SG4 run on tetragonal Rb2NiBr4Cl2 (space group I4/mmm), (101) facet, 5.8 Å thick film finished: calculated lowest direct bandgap = 0.467 eV
HSE run on InGaAlP3 (space group Cmc21), (110) surface, 3.9 Å film finished: calculated lowest direct bandgap = 3.159 eV
r2SCAN+rVV10 run on Ba3Lu2O6 (space group I4/mmm), (101) surface, 8.4 Å film finished: calculated lowest direct bandgap = 3.000 eV
HSE06+D3 run on rhombohedral CuBiSeTe (space group R-3m) finished: calculated lowest direct bandgap = 0.965 eV
HISS+SOC run on monoclinic WMoS2Se2 (space group P2/m), 2D form, 1 layer thick finished: calculated lowest direct bandgap = 2.008 eV [experiment: WMoS2Se2 (alloy, P63/mmc): optical gap 1.74 eV (nanostructure, UV-Vis absorbance)]
r2SCAN+rVV10 run on monoclinic CaLaCuTe3 (space group P21/m), (010) facet, 4.3 Å thick film finished: calculated lowest direct bandgap = 1.957 eV
HSE03 run on monoclinic GaAl4P2Sb3 (space group Cm), (010) facet, 4.2 Å thick film finished: calculated lowest direct bandgap = 2.163 eV
HSE12s run on AgPbI3 (space group Cmc21) finished: calculated lowest direct bandgap = 3.135 eV
rVV10 run on monoclinic AuTlBr4 (space group C2/m), 2D form, thickness of 4 layers finished: calculated lowest direct bandgap = 0.711 eV
HSE03 run on rhombohedral TaVMo2O11 (space group R3m), 2D form, thickness of 2 layers finished: calculated lowest direct bandgap = 1.815 eV
HISS run on antifluorite dimagnesium carbide, (110) facet, 15.3 Å thick film finished: calculated lowest direct bandgap = 1.628 eV
vdW-DF run on monoclinic ScTaS4 (space group P2/m), 2D form, thickness of 3 layers finished: calculated lowest direct bandgap = 0.257 eV
optPBE-vdW run on CdHfF6, thin (001)-oriented layer, thickness ≈ 8 Å, H substituted for the outermost F finished: calculated lowest direct bandgap = 2.550 eV
GGA-PBEsol run on monoclinic Pb2Cd2S3Te (space group Cm), (010) facet, 8.2 Å thick film (remark: doubtful: the cells may differ in a second way, such as a distortion that only some of them made, so their differences needn't come from the stated change) finished: calculated lowest direct bandgap = 1.567 eV
HISS run on cubic ZrS2 (zirconium disulfide) (space group Fd-3m), (001) facet, 12.9 Å thick film finished: calculated lowest direct bandgap = 1.745 eV
GGA-PBEsol run on tetragonal Tl2SeBr6 (space group I4/m), (101) facet, 5.9 Å thick film finished: calculated lowest direct bandgap = 1.865 eV